Calculated properties

Experimentally, LiInS2 (Pna21) has a = 6.887, b = 8.05, c = 6.474 Å (diffraction, on the paper's own axes). rVV10 predicts that β-NaFeO2-type lithium thioindate has a lattice constant a of 6.964 Å, a lattice constant b of 8.075 Å and a lattice constant c of 6.566 Å.

As measured, MgMoO4 (C2/m) has a refractive index of 1.84 (powder, at 589 nm, greatest principal value, grain immersion in white light). r²SCANh predicts that wolframite-type magnesium molybdate (remark: of the electrons alone, at long wavelengths) has a refractive index of 2.07 and a birefringence of 0.238.

DFT (LDA) predicts that Ag2Mo2O7 (space group P-1) (remark: of the electrons alone, at long wavelengths) has a refractive index of 2.71 and a birefringence of 0.361.

Experimentally, CdTm2S4 (Fd-3m) has an optical gap of 2.4 eV (spinel, approximate, optical absorption). r²SCAN0 gives CdTm2S4 (space group Fd-3m, No. 227) (on the r2SCAN structure) (remark: 4f levels left out) a calculated band gap of 3.11 eV.